Pb2NdAl3O8 (Pn-3m): theory against experiment

### Volume
| source | value | notes |
|---|---|---|
| r²SCAN | 15.54 Å³/atom | calculated |
| measured | 15.38 Å³/atom | diffraction |